DFT results

Task: estimate the SevenNet-l3i5 (machine-learned potential) result for monoclinic Sc5InN6 (#12).
Answer: average volume per atom 12 Å3/atom

In experiments on unstrained LiH (Fm-3m), the electronic permittivity is 3.6 (table mostly at 300 K).
Task: estimate the LDA result for cubic LiH (lithium hydride) (#225) (+1% uniaxial strain parallel to [111]).
Answer: lowest q = 0 optical phonon frequency ν_opt (minus sign if imaginary) 646.0 cm^-1 and orientationally averaged electronic relative permittivity εr,∞ 4.984

Q: What does PET-OMat-S (machine-learned potential) give for MgTaSc2 (Pmm2) (at 8 GPa)?
A: The average volume per atom is 20 Å3/atom.

Q: What does HSE give for orthorhombic Ba3ZrTi2O9 (#25)?
A: The calculated minimum direct band gap is 4.000 eV.

Task: estimate the GGA-PBEsol result for tetragonal Fe5Pt2Ni3 (#123) (+1% biaxial strain parallel to (001), zero out-of-plane strain).
Answer: density of states within about 0.2 eV of the Fermi energy 0.757 states/eV per atom, spin polarization ratio near the Fermi energy -51.69 %, largest on-site spin moment 2.773 μ_B and average in-plane stress (tensile positive) 4.623 GPa

Task: estimate the GGA-PBE result for cubic MnN2O6 (#205) (+2% uniaxial strain parallel to [111]).
Answer: largest on-site spin moment 4.843 μ_B

In the lab, InP (F-43m) shows a volume of 25.27 Å³/atom (diffraction).
Q: What does LDA give for WZ indium monophosphide?
A: The average volume per atom is 25 Å3/atom.

Q: What does GGA-PBEsol give for tetragonal La2AlNiO6 (#123)?
A: The density of states within about 0.2 eV of the Fermi energy is 0.099 states/eV per atom and the spin polarization ratio near the Fermi energy is 0.53 %.

Task: estimate the rVV10 result for CsCl-type MgSc (uniaxial strain ∥ [110]: +2%, transverse dimensions constant).
Answer: calculated bandgap 0.0 eV

Task: estimate the TPSS result for orthorhombic HFeSe2 (#58).
Answer: density of states within about 0.2 eV of the Fermi energy 0.290 states/eV per atom, spin polarization ratio near the Fermi energy 0.12 % and largest on-site spin moment 0.689 μ_B

Task: estimate the GGA-PBEsol result for a nanosheet of SnTa2S4Se2.
Answer: density of states within about 0.2 eV of the Fermi energy 0.270 states/eV per atom

Q: What does PET-MAD-S 1.6+D3(BJ) (machine-learned potential) give for Hg3ZnS3Se (Pm)?
A: The lowest q = 0 optical phonon frequency ν_opt (minus sign if imaginary) is 20.48 cm^-1.

Task: estimate the GGA-PBEsol result for Zr5C2N3 (R-3m) (at 8 GPa).
Answer: average volume per atom 12 Å3/atom

Q: What does LDA give for hexagonal GaS (gallium monosulfide) (#186) (shear strain of +1.12% between the [1-100] and [11-20] directions) (remark: doubtful)?
A: The electron effective mass is 0.17 m0.

Q: What does r²SCAN+rVV10 give for Pb4SSe2Te (Pm)?
A: The calculated minimum direct band gap is 0.355 eV.

Q: What does GGA-PBE give for orthorhombic MgHfTi2 (#25) (at 8 GPa)?
A: The density of states within about 0.2 eV of the Fermi energy is 1.221 states/eV per atom.

Q: What does SCAN give for Ti2WMoSi4 (Pm) (remark: doubtful: it includes the strain energy of another functional's geometry)?
A: The ΔHf is -0.4 eV/atom.

Q: What does GGA-PBE give for tetragonal ordered Sn0.5Ge0.5S (#123) (remark: without LO-TO splitting)?
A: The highest phonon wavenumber at q = 0 (without LO–TO splitting) is 160 cm^-1.

Q: What does GGA-PBEsol give for tetragonal InTe (indium(II) telluride) (#140) (under biaxial strain of +1% in the (001) plane)?
A: The E_strained − E_unstrained is 0.910 meV per atom and the average in-plane stress (tensile positive) is 0.468 GPa.

Task: estimate the PET-OMat-S (machine-learned potential) result for tetragonal CaZrPd6B (#99).
Answer: lowest q = 0 optical phonon frequency ν_opt (minus sign if imaginary) 67.67 cm^-1

Task: estimate the r²SCAN result for orthorhombic Ag2CuIn (#25).
Answer: density of states within about 0.2 eV of the Fermi energy 0.284 states/eV per atom

Experiment gives unstrained Si (4-layer polytype, P63/mmc) a highest zone-centre phonon of 516 cm⁻¹ (powder, Raman at room temperature).
Q: What does GGA-PBEsol give for hexagonal diamond elemental silicon (under biaxial strain of +1.2% in the (0001) plane) (remark: without LO-TO splitting)?
A: The highest phonon wavenumber at q = 0 (without LO–TO splitting) is 497 cm^-1.

Task: estimate the GGA-PBEsol result for orthorhombic lanthanum dititanate (#36) (uniaxial strain ∥ [010]: -3.6%, transverse dimensions constant).
Answer: electron effective mass 1.27 m0

Q: What does PET-OMat-S (machine-learned potential) give for tetragonal PdAgAl4 (#123)?
A: The K0 is 89 GPa.

Task: estimate the GGA-PBEsol result for cubic perovskite lanthanum orthochromite (remark: not the ground state).
Answer: magnetic moment per atom 0.6 Bohr magnetons per atom

Task: estimate the LDA result for BaTiO3 (Amm2) (+3.6% biaxial strain in the (001) plane).
Answer: E_strained − E_unstrained 34.73 meV per atom and average in-plane stress (tensile positive) 11.68 GPa

Task: estimate the GGA-PBE result for monoclinic NiAg3In8 (#5) (-1% uniaxial strain parallel to [001]).
Answer: calculated bandgap 0.0 eV

When AlN (P63mc) is measured, the volume is 10.43 Å³/atom (diffraction).
Q: What does r²SCAN give for rock-salt aluminium nitride?
A: The average volume per atom is 8 Å3/atom.

Task: estimate the PW91 result for a nanosheet of NbMoS4 (remark: doubtful: it includes the strain energy of another functional's geometry).
Answer: ΔHf -1.0 eV/atom

Q: What does GGA-PBE give for cubic HfPd5 (#216) (using the HfNi5 cell parameters)?
A: The density of states within about 0.2 eV of the Fermi energy is 0.472 states/eV per atom.

Experimentally, Mg2Sn (Fm-3m) has a volume of 25.80 Å³/atom (diffraction).
Q: What does GGA-PBEsol give for antifluorite dimagnesium stannide?
A: The average volume per atom is 25 Å3/atom.

Q: What does WC give for trigonal VTaNbC3 (#156)?
A: The calculated bandgap is 0.0 eV.